DFT results

Crystal; Space group; Case; Theory; Remark; Result; observed
(001) ordered Hf₀.₅Ti₀.₅N surface; #59; 5.3 Å film; DFT-LDA; -; work function Φ 3.38 eV; -
PbCd4Se5; Imm2; (100) surface, 4.4 Å film; GGA-PBE; -; electron affinity 3.56 eV; -
(112̄0) ordered Sc₀.₅Ga₀.₅N surface; #156; 10.1 Å film; r²SCAN; -; surface energy γ 1.45 J m⁻²; -
2H-MoTe2; P63/mmc; neutral Te vacancy, under -2% of biaxial strain in the (0001) plane, 24-atom cell; DFT-LDA; -; "calculated largest energy gap near the Fermi level 0.206 eV; calculated occupied-unoccupied gap 0.206 eV"; undoped MoTe2 (2H hexagonal, P63/mmc): band gap = 0.83 eV
InGa₂Sb₃; #156; silicon substitutional on antimony (next to 1 Ga and 3 In), 16.7% Si; GGA-PBEsol; -; calculated occupied-unoccupied gap 0.000 eV; -
ordered PbSi₀.₅Ge₀.₅O₃; #8; -; DFT-LDA; -; "mean nearest-neighbour (NN) distance of germanium for a coordination number of 4 1.754 angstrom; mean nearest-neighbour (NN) distance of silicon for a coordination number of 4 1.794 angstrom"; -
(0001) tin(IV) oxide surface; #154; 12.5 Å film; GGA-PBEsol; -; surface energy γ 0.35 J m⁻²; -
beta-PbO; Pbcm; Al substituting for Pb, 1 in 16; DFT-LDA; doubtful: it includes the strain energy of another functional's geometry; substitution energy -2.10 eV; -
zirconium nitride bromide; #59; two-dimensional (2D) nanosheet, 2 layers; PBE+D3(BJ); -; "average nearest-neighbor distance ⟨d_NN⟩ 2.346 angstrom; thickness t measured between outermost atomic centres 14.64 angstrom; mean interlayer distance 8.686 angstrom"; -
Rb2Mg8YLuSb8; C2/m; -; GGA-PBEsol; -; "calculated density 4.594 g/cm3; average nearest-neighbor distance ⟨d_NN⟩ 2.907 angstrom; a-axis lattice constant 15.22 angstrom; lattice constant b 9.316 angstrom; c-axis length 11.07 angstrom; lattice angle β of the conventional cell 132.4 °"; -
In₃NP₂; #6; -; MACE-MPA-0 (machine-learned potential); -; E_f -0.05 eV atom⁻¹; -
(112̄0) niobium hemicarbide surface; #164; 6.3 Å film; PET-MAD-S 1.6 (machine-learned potential); -; surface energy γ 3.30 J m⁻²; -
BiSbTe₃; #160; two-dimensional (2D) nanosheet, 3 layers; PBE+D3(BJ); -; electron band mass 0.09 m₀; -
ZrTiN2; P-6m2; -; PW91; doubtful; avg. Fermi velocity v_F 4.208 10⁵ m/s; -
NiCu2Al; F-43m; neutral Ni vacancy, 32-atom cell, from the pure elements; r²SCAN; doubtful: it includes the strain energy of another functional's geometry; formation energy E_f 0.85 eV; -
beta-Ge3N4; P63/m; (0001) surface, 6.2 Å film; GGA-PBEsol; -; surface energy γ 2.08 J m⁻²; -
(110) LiAgCl₂ surface; #123; 10.7 Å film; GGA-PBE; -; calculated lowest direct band-gap energy E_dir 2.770 eV; -
TaWS₄; #8; two-dimensional (2D) nanosheet, 2 layers; DFT-LDA; -; energy of cleavage 0.39 J m⁻²; -
SrRuO3; Pnma; (001) surface, 5.6 Å film; GGA-PBE; -; work function Φ 3.96 eV; SrRuO3 (Pnma): work function = 5.3 eV
2H-stannic sulfide; #164; two-dimensional (2D) nanosheet, 2 layers; HSE06@PBE; -; calculated band gap 2.31 eV; SnS2 (P-3m1): band gap = 2.27 eV (monolayer)
CaLa₃Sn₂; #164; -; PET-MAD-S 1.6 (machine-learned potential); -; incompressibility 45 GPa; -
MgZn2O3; Cm; neutral Mg vacancy (site 1 of 2), 24-atom cell; DFT-LDA; doubtful: the moment doesn't fit the electron count, so bands are partly filled on this k-mesh; "net magnetic moment of the simulation cell (spin only) 1.868 Bohr magnetons; maximum local spin moment 0.284 Bohr magnetons"; -
ZnSe; P4/nmm; -; DFT-LDA; -; incompressibility 30 GPa; ZnSe (F-43m): bulk modulus = 61.8 GPa
PtNi₃; -; thin (111)-oriented layer, about 8 Å thick; GGA-PBEsol; -; "density of states N(E) averaged over approximately E_F ± 0.2 eV 1.716 states/eV per atom; spin polarization ratio near the Fermi energy -75.42 %; maximum local spin moment 0.812 Bohr magnetons"; -
ordered Cd₀.₄Hg₀.₂Zn₀.₄S; #160; neutral vacancy on the sulfur sublattice (next to 3 Cd and 1 Zn), 30-atom cell, from the pure elements; SevenNet-0 (machine-learned potential); -; formation energy E_f 2.48 eV; -
W₂Nb₂C₃; #139; neutral oxygen at an interstitial site, 35-atom cell; GGA-PBEsol; -; density of states N(E) averaged over approximately E_F ± 0.4 eV 0.442 states/eV per atom; -
(001) Ta₂NbSi₆ surface; #21; 19.8 Å film; GGA-PBE; -; work function Φ 4.19 eV; -
GaSe; -; Zn substituting for Ga in a sheet, 1 in 18; GGA-PBEsol; -; "a-axis lattice constant 3.775 angstrom; thickness t measured between outermost atomic centres 4.836 angstrom; average distance from the dopant site to its 4 nearest neighbors 2.435 angstrom; ΔA_atom/A_atom 0.904 %"; -
ordered Hf₀.₇₅Zr₀.₂₅N; #221; carbon substitutional on nitrogen (next to 6 Hf), 6.25% C; GGA-PBE; -; "a-axis lattice constant 4.557 angstrom; average distance from the dopant site to its 6 nearest neighbors 2.259 angstrom; volume change per atom 0.501 %"; -
Co2NiAl; I4/mmm; (100) surface, 7.0 Å film; DFT-LDA; -; "density of states N(E) averaged over approximately E_F ± 0.2 eV 1.345 states/eV per atom; spin polarization ratio near the Fermi energy -68.34 %; maximum local spin moment 1.362 Bohr magnetons"; -
(112̄0) ordered Si₀.₅Ge₀.₂₅Sn₀.₂₅ surface; #156; 4.1 Å film, hydrogen-capped; r²SCAN; -; E_vac − E_VBM 5.64 eV; -
GaAl; Aem2; (100) surface, 9.1 Å film; r2SCAN+D3(BJ); -; work function Φ 4.27 eV; -